HSE06+D3 gives magnesium telluride (#216) a volume of 32 Å³ per atom. In experiments on MgTe (P63mc), the volume is 32.42 Å³/atom (diffraction).
r2SCANh predicts that Al$_{11}$Cu$_6$Ag$_6$TlS$_{24}$ (#1) has a formation energy of -0.9 eV per atom.
r2SCAN+rVV10 gives Li2Ba2AgAsTe2 (P-3m1) a net magnetic moment of 0.0 μB per atom.
r2SCAN+rVV10 predicts that MoCd$_8$Hg$_2$CuTe$_8$Se$_4$ (#8) (remark: the magnetic order is undecided) has a net magnetic moment of 0.1 μB per atom.
r2SCAN+rVV10 gives YInS2 (C2/m) a density of 4.25 g/cm³, an energy above competing phases of 65 meV/atom and a cohesive energy of 4.91 eV/atom.
RPBE gives a (10$\bar{1}$0) slab of niccolite (nickel arsenide) (slab: large) an adsorption energy of H by RPBE of 0.12 eV, an adsorption energy of CH3 by RPBE of 1.00 eV and an adsorption energy of H less that of CH3 by RPBE of -0.88 eV.
r²SCAN gives Pt6GeSi (I-42m) a net magnetic moment of 0.0 μB per atom.
HSE06 gives tetragonal ruthenium sesquisilicide (#116) a calculated band gap of 0.9 eV. Experimentally, it has a band gap of 0.44 eV (tetragonal, high-temperature phase, above 1200 K, high-temperature resistivity).
r2SCAN+rVV10 predicts that a (11$\bar{2}$0)-oriented Bi$_2$TeS$_2$ surface (#160) has a surface energy of 0.6 J/m².
r²SCAN gives IrVGe (#216) a density of 10.77 g/cm³ and a cohesive energy of 5.79 eV/atom.
r²SCAN predicts that Zr$_6$Hf$_2$N (#164) has a density of 8.16 g/cm³, an energy above competing phases of 57 meV/atom, a cohesive energy of 6.16 eV/atom and a states at Fermi level of 0.79 per eV per atom.
HSE06 predicts that W$_2$PbSrO$_8$ (#82) has a calculated band gap of 4.7 eV.
G0W0 with spin-orbit coupling predicts that SnGaInZnN$_4$ (#82) has a calculated band gap of 1.3 eV.
HSE06+D3 gives CrSnAs2 (I212121) a formation energy of -0.1 eV per atom.
HSE06 gives orthorhombic TiLa$_2$O$_5$ a formation energy of -3.5 eV per atom.
the study of a defect (r2SCAN, against HSE06's band edges, with one trapped carrier's self-interaction removed) predicts that fluorine at the oxygen position in SnAl$_3$ScMgNa$_6$O$_{12}$ (#5) has a defect's formation energy in mid-gap, under the growth that favours it of 0.54 eV.
r²SCAN gives Co$_3$Fe$_4$V (#166) a volume of 12 Å³ per atom.
r²SCAN gives Al$_4$Pd$_3$ (#166) a net magnetic moment of 0.0 μB per atom.
r²SCAN predicts that Hf$_7$O$_{16}$C (#4) has a density of 9.19 g/cm³, an energy above competing phases of 43 meV/atom and a cohesive energy of 7.52 eV/atom.
r²SCAN gives AlTi$_6$C$_4$ (#63) a shear modulus of 137 GPa and a Young's modulus of 332 GPa.
r²SCAN gives CoNi9 (Cmcm) a largest atomic moment of 2.00 μB, a magnetisation of 0.93 T, a size of the spin polarisation at Fermi level of 73 % and a lead of parallel spins over the best other order of 36 meV per magnetic atom. Experiment gives Co0.1Ni0.9 (alloy, fcc, Fm-3m) a saturation moment per atom of 0.712 μB (298 K).
r²SCAN gives cubic magnesium germanide a volume of 22 Å³ per atom.
r2SCAN+D4 gives BiGeTe$_2$I (#160) a volume of 34 Å³ per atom.
band alignment in G0W0 (on r2SCAN's bands) gives the (010) surface of PdSn3O8 (Cmmm) an ionisation energy by G0W0 at the most stable face of 8.62 eV and an electron affinity by G0W0 of 6.12 eV.
r²SCAN predicts that a (100)-oriented boron trioxide-II surface has a surface energy of 0.8 J/m². In experiments on B2O3 (phase not stated), the mean surface energy is 0.096 J/m² (solid).
r²SCAN gives Zr$_8$C$_2$O (#12) a formation energy of -0.9 eV per atom.
r²SCAN gives Nb4PdPt8Au2 (Cm) a volume of 16 Å³ per atom.
HSE06 predicts that BaBPO5 (P3221) has a calculated least direct gap of 7.62 eV.
r²SCAN predicts that the (210) surface of Zn2Ge3O8 (Pmn21) has a surface energy of 1.2 J/m².
derived from HSE06 and from a hydrogen-like model (on r2SCAN+rVV10's band mass) predicts that lithium at the zinc position in AlZn$_2$CuTe$_4$ (#121) has a distance of the dopant's acceptor level from the nearer band edge of 0.05 eV.
r²SCAN predicts that CdMg$_3$O$_4$ (#65) has a density of 5.02 g/cm³, an energy above competing phases of 80 meV/atom and a cohesive energy of 4.66 eV/atom.
r2SCAN+U predicts that AuMn$_2$LaTe$_2$O$_{12}$ (#15) has a largest atomic moment of 3.25 μB, a magnetisation of 0.00 T and a lead of parallel spins over the best other order of -8 meV per magnetic atom.